Calculated properties

HSE run on Cr-Pd-Ni compound Cr2Pd6Ni (space group Fmmm, #69) (remark: not the ground state; doubtful: it includes the strain energy of another functional's geometry) finished: ΔEf = -0.18 eV atom⁻¹
GGA-PBEsol run on CaAgO2 (space group C2/m) finished: ΔEf = -1.66 eV atom⁻¹
GGA-PBEsol run on NbMo2N3 (space group P6322) finished: ΔEf = -0.80 eV atom⁻¹
GGA-PBEsol run on BaCa2ZnSe4 (barium calcium zinc selenide) (space group Cmcm, #63) finished: ΔEf = -1.68 eV atom⁻¹
PET-OMat-S (machine-learned potential) run on SrRuFeGe2 (strontium ruthenium iron germanide) (space group I-4m2, #119) finished: ΔEf = -0.36 eV atom⁻¹
GGA-PBEsol run on Cd5S2Se3 (space group Cm, #8) finished: ΔEf = -0.58 eV atom⁻¹
LDA run on MnCoPtAl (space group F-43m) (remark: doubtful: it includes the strain energy of another functional's geometry) finished: ΔEf = -0.42 eV atom⁻¹
SevenNet-l3i5 (machine-learned potential) run on Rb2PdPtO4 (rubidium palladium platinum oxide) (space group Amm2, #38) finished: ΔEf = -0.93 eV atom⁻¹
GGA-PBEsol run on La-Ag-Au compound La6Ag3Au (space group Amm2, #38) finished: ΔEf = -0.28 eV atom⁻¹
N12 run on Ti-Ag-Au compound Ti4Ag3Au3 (space group Cmmm, #65) (remark: doubtful: it includes the strain energy of another functional's geometry) finished: ΔEf = -0.10 eV atom⁻¹
r2SCAN+rVV10 run on Ni-Cu-Al compound Ni6Cu5Al (space group Immm, #71) finished: ΔEf = -0.07 eV atom⁻¹
AM05 run on Rb2BaCd2S4 (rubidium barium cadmium sulfide) (space group C2/m, #12) (remark: doubtful: it includes the strain energy of another functional's geometry) finished: ΔEf = -1.21 eV atom⁻¹
r²SCAN run on Cu3VSe4 (space group P-43m) finished: ΔEf = -0.58 eV atom⁻¹
AM05 run on α-magnesium sesquicarbide finished: ΔEf = 0.21 eV atom⁻¹; vs observed: formation enthalpy = 79.5 kJ/mol (quoted from the NIST-JANAF tables)
r²SCAN run on Pd8AuIn2 (space group C2/m) finished: ΔEf = -0.36 eV atom⁻¹
r2SCAN+D3(BJ) run on ScBr2I (space group C2/m, #12), 2D slab, layer number N = 1 finished: ΔEf = -1.97 eV atom⁻¹
optB88-vdW run on Hf3Zr2V3N8 (space group R3m) (remark: doubtful: it includes the strain energy of another functional's geometry) finished: ΔEf = -1.62 eV atom⁻¹
r2SCAN+D4 run on La2SeS3 (space group Imm2, #44) (remark: doubtful: it includes the strain energy of another functional's geometry) finished: ΔEf = -2.16 eV atom⁻¹
HSE run on Mg2Cd5S5Se2 (space group Cm, #8) (remark: doubtful: it includes the strain energy of another functional's geometry) finished: ΔEf = -0.96 eV atom⁻¹
vdW-DF2 run on TaWReS6 (tantalum tungsten rhenium sulfide) (space group Cm, #8), 2D slab, layer number N = 1 finished: ΔEf = -0.84 eV atom⁻¹
rVV10 run on Re2SeTe3 (space group P-1, #2), 2D slab, layer number N = 1 finished: ΔEf = 0.02 eV atom⁻¹
GGA-PBEsol run on Fe-Co-Sn compound FeCo3Sn4 (space group Im-3m, #229) finished: ΔEf = 0.08 eV atom⁻¹
r2SCAN+SOC run on Ba-Ir-Cu compound BaIrCu (space group C2/m, #12) (remark: doubtful: it includes the strain energy of another functional's geometry) finished: ΔEf = -0.12 eV atom⁻¹
HSE run on Pd2Ge3 (space group Pnma) (remark: doubtful: it includes the strain energy of another functional's geometry) finished: ΔEf = -0.38 eV atom⁻¹